| formula | symmetry | case | method | mean atomic volume [Å^3/atom] | measured |
|---|---|---|---|---|---|
| perovskite bismuth indate | Pna2₁ | +1.6% uniaxial deformation along [010] | r2SCAN meta-GGA | 14 | unstrained BiInO3 (Pna21): volume = 13.99 Å³/atom (diffraction) |